Calculations on GaPO4 (I-4, no. 82) with r²SCAN yield a mean atomic volume of 15.0 Å³/atom. Experiment gives GaPO4 (P3121) a volume of 12.74 Å³/atom (293 K, diffraction).
Calculations on ZnHg3S3Se (R3m) with Stillinger-Weber (force field) yield a K_0 of 73 GPa.
Calculations on Mg2YPt2 (I4/mmm) with AM05 yield a formation energy per atom of -0.77 eV/atom.
With OFR2, we obtain for Mg2Sc2N2SO (I4/mmm) a formation energy per atom of -1.90 eV/atom.
Calculations on the Mg-Rh-Cu compound Mg4RhCu (P4/mmm, no. 123) with GGA-PBEsol yield a K_0 of 65 GPa.
With TM, we obtain for In2HfBr2I4 (C2/m, no. 12) a mean atomic volume of 35.5 Å³/atom.
Calculations on MgLuAlO4 (magnesium lutetium aluminum oxide) (Imma, no. 74) with r2SCAN+D3(BJ) yield a lowest Γ-point phonon frequency excluding acoustic modes (imaginary reported as negative) of 74.14 cm-1, an orientationally averaged electronic relative permittivity ε_r,∞ of 3.340 and a mean long-wavelength refractive index of 1.828.
With r²SCAN, we obtain for SrCa2F6 (strontium calcium fluoride) (P-31m, no. 162) (+0.8% biaxial strain parallel to (0001)) a mean atomic volume of 16.8 Å³/atom.
With HSE12, we obtain for the Sr-Mg-Ga compound SrMgGa3 (I-4m2, no. 119) (with the lattice vectors of SrMgAl3) a calculated electronic band gap of 0.00 eV.
Calculations on TiIrRhGa (F-43m) with WC yield a D(E) averaged from about 0.2 eV below to about 0.2 eV above E_F of 0.983 states/eV per atom and an average Fermi velocity of 2.343 10⁵ m/s.
Calculations on In2Al4N3As3 (P3m1, no. 156) with r2SCAN+SOC yield a D(E) averaged from about 0.4 eV below to about 0.4 eV above E_F of 0.060 states/eV per atom.
Calculations on Ba2SrNiO4 (barium strontium nickel oxide) (C2/c, no. 15) with SOGGA yield a formation energy per atom of -2.17 eV/atom.
With rev-vdW-DF2, we obtain for BN (P6_3/mmc, no. 194) (NiAs-type starting geometry) a calculated E_g (direct) of 5.096 eV. As measured, BN (hexagonal layered, P63/mmc) has a smallest direct gap of 6.36 eV (film, 300 K, photocurrent excitation spectroscopy).
With PET-MAD-S 1.6+D3(BJ) (machine-learned potential), we obtain for SrRu2O6 (strontium ruthenium oxide) (P-31m, no. 162) (-1.5% biaxial strain parallel to (0001)) a lowest Γ-point phonon frequency excluding acoustic modes (imaginary reported as negative) of 100.8 cm-1.
Calculations on Lu2S (lutetium sulfide) (P6_3mc, no. 186) with HSE yield a mean atomic volume of 23.9 Å³/atom.
Calculations on LuVN2 (lutetium vanadium nitride) (P6_3/mmc, no. 194) with GGA-PBEsol yield a G_H of 174.3 GPa, a VRH-averaged elastic modulus E of 425.5 GPa, a single-crystal elastic constant C11 of 462.4 GPa, a single-crystal elastic constant C12 of 143.0 GPa, a single-crystal elastic constant C13 of 127.4 GPa and a single-crystal elastic constant C33 of 569.2 GPa.
Calculations on the Ti-Cu compound Ti2Cu (Fmmm, no. 69) with GGA-PBEsol yield a D(E) averaged from about 0.4 eV below to about 0.4 eV above E_F of 0.767 states/eV per atom and a highest Γ-point phonon frequency of the simulation cell of 293.5 cm-1.
With HSEsol, we obtain for SnGe (tin germanide) (P6_3mc, no. 186) (ε_[0001] = +0.5%, uniaxial) a calculated electronic band gap of 0.00 eV.
Calculations on the Nb-Ir compound NbIr4 (I4/m, no. 87) with PET-OMat-S (machine-learned potential) yield a single-crystal elastic constant C44 of 212.6 GPa, a Poisson's ratio from the Hill-averaged bulk and shear moduli of 0.256, a longitudinal wave velocity of the polycrystalline aggregate of 5.231 km/s, a polycrystalline transverse sound velocity of 2.996 km/s and an elastic-constant Debye temperature T_D of 400.4 K.
Calculations on SnGe5 (tin germanide) (P3m1, no. 156) (P = 6 GPa) with SevenNet-l3i5 (machine-learned potential) (remark: without LO-TO splitting) yield a maximum zone-center phonon frequency (no LO-TO splitting) of 269 cm-1.
With GGA-PBEsol, we obtain for Y2HfN3 (P-3m1) a mean atomic volume of 13.1 Å³/atom.
Calculations on Rb3BAs2 (C2/c, no. 15) (+1.8% [001]/[010] shear strain) with B3PW91 yield a calculated electronic band gap of 2.50 eV.
With r2SCAN+rVV10, we obtain for VZr2S3Se3 (P3m1, no. 156) a D(E) averaged from about 0.2 eV below to about 0.2 eV above E_F of 0.233 states/eV per atom, a spin polarization P close to the Fermi level of 71.27 % and a largest atomic spin magnetic moment of 1.391 μB.
Calculations on SrZnSi3 (strontium zinc silicide) (I4mm, no. 107) with r²SCAN yield a resistivity ρ at 300 K of 19.8 μΩ-cm.
With r2SCAN+SOC, we obtain for the Ru-Rh-Pt-Al compound RuRhPt2Al4 (P4mm, no. 99) a calculated electronic band gap of 0.00 eV.
Calculations on the Ca-Al-Zn compound Ca3Al4Zn2 (P-62m, no. 189) (with the lattice vectors of Ca3Al4Sn2) with HISS yield a calculated electronic band gap of 0.00 eV.
With r²SCAN, we obtain for the Sc-Pt-Pd compound ScPtPd2 (P4/mmm, no. 123) a D(E) averaged from about 0.2 eV below to about 0.2 eV above E_F of 0.674 states/eV per atom, an average Fermi velocity of 3.881 10⁵ m/s, a polarization-averaged intraband plasma energy of 5.023 eV, an in-plane Drude plasma frequency of 4.691 eV, a bare c-axis plasma frequency ω_p,c of 5.629 eV and a bulk resistivity × MFP, directional mean of 11.52 10⁻¹⁶ Ω m².
With rVV10, we obtain for As4Se3 (R-3m, no. 166) a single-crystal elastic constant C44 of 25.64 GPa and a Poisson's ratio from the Hill-averaged bulk and shear moduli of 0.259.
Calculations on SnSiAs2 (I-42d, no. 122) with GGA-PBEsol (remark: doubtful: the cell is unstable against strain in DFT) yield a single-crystal elastic constant C11 of 107.0 GPa, a single-crystal elastic constant C12 of 68.94 GPa, a single-crystal elastic constant C13 of 37.06 GPa, a single-crystal elastic constant C33 of 39.16 GPa and a single-crystal elastic constant C44 of 17.08 GPa.
With r²SCAN, we obtain for Zr2Ti2SiGe (Imma, no. 74) a formation energy per atom of -0.82 eV/atom.
Calculations on YCo2P2 (yttrium cobalt phosphide) (I4/mmm, no. 139) with GGA-PBEsol yield a polycrystalline transverse sound velocity of 4.106 km/s and an elastic-constant Debye temperature T_D of 570.2 K.
Calculations on Ti2Pt2GeSn (R3m, no. 160) with DFT-LDA yield a single-crystal elastic constant C13 of 116.0 GPa, a single-crystal elastic constant C33 of 273.5 GPa, a single-crystal elastic constant C44 of 58.24 GPa, a Poisson's ratio from the Hill-averaged bulk and shear moduli of 0.331, a longitudinal wave velocity of the polycrystalline aggregate of 4.923 km/s and a polycrystalline transverse sound velocity of 2.475 km/s.